Computed values

| compound | symmetry | system | theory | remark | result | lab value |
|---|---|---|---|---|---|---|
| PdSe | No. 84 | Ge_Se, 1 in every 16 substituted | r2SCAN-L | - | electronic density of states near the Fermi level (within about 0.4 eV) 0.345 states/eV per atom | - |
| Cr7Se8 | No. 12 | - | MS-PBEl | - | electronic density of states near the Fermi level (within about 0.4 eV) 0.485 states/eV per atom; near-EF spin polarization 9.41 %; highest spin magnetic moment among all atomic sites 3.445 μB | - |
| Sn3InAu2 | No. 187 | neutral V_Au (next to 2 Au and 6 Sn), calculated in a cell of 36 atoms | r2SCAN meta-GGA | - | electronic density of states near the Fermi level (within about 0.4 eV) 0.436 states/eV per atom | - |
| AgVZr | No. 129 | Nb_V, 1 in every 8 substituted | HSE06 hybrid DFT | - | electronic density of states near the Fermi level (within about 0.4 eV) 0.652 states/eV per atom | - |
| Ti2WNbO8 | No. 35 | neutral Nb_Ti (site 2 of 2), calculated in a cell of 24 atoms | DFT (PBEsol) | - | electronic density of states near the Fermi level (within about 0.4 eV) 0.477 states/eV per atom | - |
| SnIr | No. 164 | Mo_Sn, 1 in every 18 substituted | r2SCAN meta-GGA | - | electronic density of states near the Fermi level (within about 0.4 eV) 0.403 states/eV per atom | - |
| Pb2Nb | No. 70 | - | optB88-vdW | - | electronic density of states near the Fermi level (within about 0.4 eV) 0.593 states/eV per atom | - |
| AgMg2BaGe | No. 107 | Zn_Ge, 1 in every 5 substituted | DFT-LDA | - | electronic density of states near the Fermi level (within about 0.4 eV) 0.506 states/eV per atom | - |
| YVO3 | Pnma | - | DFT (PBEsol) | - | electronic density of states near the Fermi level (within about 0.4 eV) 0.476 states/eV per atom; near-EF spin polarization 97.00 %; highest spin magnetic moment among all atomic sites 1.536 μB | ordered moment 1.6 μB (distorted perovskite, below 71 K, for V, neutron scattering) |
| Zn4YMg8 | No. 139 | - | HSE06 hybrid DFT | - | electronic density of states near the Fermi level (within about 0.4 eV) 0.296 states/eV per atom | - |
| Ti3InN | Cmmm | S substituting for N, 1 in 6 | HSE06 hybrid DFT | - | electronic density of states near the Fermi level (within about 0.4 eV) 0.478 states/eV per atom | - |
| AlMn2 | No. 139 | Co_Mn, 1 in every 18 substituted | HSE06 hybrid DFT | doubtful: the k-mesh, or the interpolation on it, may be too coarse | electronic density of states near the Fermi level (within about 0.4 eV) 0.556 states/eV per atom | - |
| In2Pt3 | No. 194 | Y_Pt, 1 in every 24 substituted | HSE06 hybrid DFT | - | electronic density of states near the Fermi level (within about 0.4 eV) 0.218 states/eV per atom | - |
| nine-layer rhombohedral RuBaO3 | - | As_Ru (site 2 of 2), 1 in every 6 substituted | DFT (PBEsol) | - | electronic density of states near the Fermi level (within about 0.4 eV) 0.540 states/eV per atom | - |
| ordered In0.75Al0.25As | No. 166 | - | MVS | - | electronic density of states near the Fermi level (within about 0.4 eV) 0.386 states/eV per atom | - |
| Co2ZrHf2Si3 | No. 63 | neutral V_Si (next to 3 Co, 4 Hf, 1 Si and 1 Zr), calculated in a cell of 48 atoms | HSE12 | - | electronic density of states near the Fermi level (within about 0.4 eV) 0.426 states/eV per atom | - |